alpha-molybdenum disilicide
functional: WC
atomic volume: 13.4 Å³/atom
experimental value: volume = 13.42 Å³/atom (diffraction)

BaSrHfTiO$_6$ in Pmmm, no. 47, +1% biaxial strain in the (100) plane
functional: DFT-r2SCAN
atomic volume: 13.5 Å³/atom

Cu$_4$SbAs in P4mm, no. 99, +0.75% biaxial strain in the (001) plane
functional: PET-MAD-S 1.6 (machine-learned potential)
atomic volume: 15.2 Å³/atom

SiGe in P3m1, no. 156
functional: PET-OMat-S (machine-learned potential)
atomic volume: 22.0 Å³/atom

InGa$_2$BN$_4$ in P3m1, no. 156
functional: DFT-PBEsol
atomic volume: 11.0 Å³/atom

Li2MnN2 in P-3m1, +0.75% uniaxial strain along [1-100]
functional: PET-OMat-S (machine-learned potential)
atomic volume: 8.5 Å³/atom

alpha-quartz-type gallium arsenate, -1.5% biaxial strain in the (11-20) plane
functional: MACE-MPA-0 (machine-learned potential)
atomic volume: 14.8 Å³/atom
experimental value: unstrained GaAsO4 (P3121): volume = 13.63 Å³/atom (293 K, diffraction)

Hf$_2$Au in I4/mmm, no. 139, -2.25% uniaxial strain along [100]
functional: revTPSS
atomic volume: 19.7 Å³/atom
experimental value: unstrained Hf2Au (I4/mmm): volume = 20.19 Å³/atom (diffraction)

Hg$_7$S$_6$Se in Imm2, no. 44
functional: DFT-r2SCAN
atomic volume: 26.6 Å³/atom

Cd5HgS2Se4 in P3m1
functional: DFT-PBEsol
atomic volume: 27.2 Å³/atom

LiAu3 in Pm-3m
functional: DFT-PBEsol
atomic volume: 15.8 Å³/atom
experimental value: volume = 15.68 Å³/atom (diffraction)

MgZn$_2$O$_3$ in I-4m2, no. 119
functional: rigid-ion Morse (force field)
atomic volume: 11.8 Å³/atom

W2Mo2SSe7 in Cm, -0.75% biaxial strain in the (100) plane
functional: GFN1-xTB (tight binding)
atomic volume: 18.8 Å³/atom

Mg$_2$CrMoO$_8$ in Amm2, no. 38, -2.25% uniaxial strain along [100]
functional: PET-OMat-S (machine-learned potential)
atomic volume: 13.0 Å³/atom

YScGa$_4$N$_6$ in Cm, no. 8, -1.6% biaxial strain in the (100) plane
functional: PET-OMAD-S (machine-learned potential)
atomic volume: 12.5 Å³/atom

potassium germanium iodide (KGeI$_3$) in R3m, no. 160
functional: DFT-r2SCAN
atomic volume: 43.9 Å³/atom

Hg2ZnSe3 in I-4m2
functional: DFT-r2SCAN
atomic volume: 27.2 Å³/atom

Cd$_2$SSe in Cm, no. 8
functional: DFT-r2SCAN
atomic volume: 27.2 Å³/atom

Ta$_3$Nb$_2$VN$_6$ in P3, no. 143, -1.2% biaxial strain in the (0001) plane
functional: MACE-MPA-0 (machine-learned potential)
atomic volume: 10.8 Å³/atom

Y$_3$InGa$_2$N$_6$ in P3m1, no. 156
functional: PET-OMAD-S (machine-learned potential)
atomic volume: 15.3 Å³/atom

arsenic (As) in Pm-3m, no. 221
functional: PET-MAD-S 1.6 (machine-learned potential)
atomic volume: 20.0 Å³/atom
experimental value: As (R-3m): volume = 21.33 Å³/atom (78 K, diffraction)

Ag2NiSn in Pm, +2.25% biaxial strain in the (001) plane
functional: PET-OMat-S (machine-learned potential)
atomic volume: 17.6 Å³/atom

strontium titanate (SrTiO$_3$) in P4mm, no. 99
functional: r2SCAN+SOC
remark: doubtful
atomic volume: 12.0 Å³/atom
experimental value: SrTiO3 (Pm-3m): volume = 11.91 Å³/atom (diffraction)

hexagonal diamond silicon, -0.75% biaxial strain in the (0001) plane
functional: SCC-DFTB (tight binding)
atomic volume: 20.1 Å³/atom
experimental value: unstrained Si (Fd-3m): volume = 20.02 Å³/atom (300 K, diffraction)

InBN2 in P3m1
functional: rev-vdW-DF2
atomic volume: 10.0 Å³/atom

1T-lithium titanium disulfide in P-3m1, no. 164
functional: MACE-MPA-0 (machine-learned potential)
atomic volume: 16.0 Å³/atom
experimental value: volume = 16.03 Å³/atom (diffraction)

wurtzite GaN in P63mc, at 4 GPa
functional: PW91
atomic volume: 11.9 Å³/atom
experimental value: GaN (P63mc) at ambient pressure: volume = 11.52 Å³/atom (diffraction)

Au$_5$Ga in R32, no. 155
functional: DFT-PBE
atomic volume: 18.0 Å³/atom

Ti3NbB4 in Pm
functional: DFT-PBE
atomic volume: 10.9 Å³/atom

AgCu2In in F-43m, at 8 GPa
functional: r2SCAN+SOC
atomic volume: 14.5 Å³/atom

W$_2$SSe$_3$ in P3m1, no. 156, -1% uniaxial strain along [1-100]
functional: PBE+D3(BJ)
atomic volume: 19.0 Å³/atom

NaSbSTe in Pmm2
functional: CHGNet 0.3.0 (machine-learned potential)
atomic volume: 28.0 Å³/atom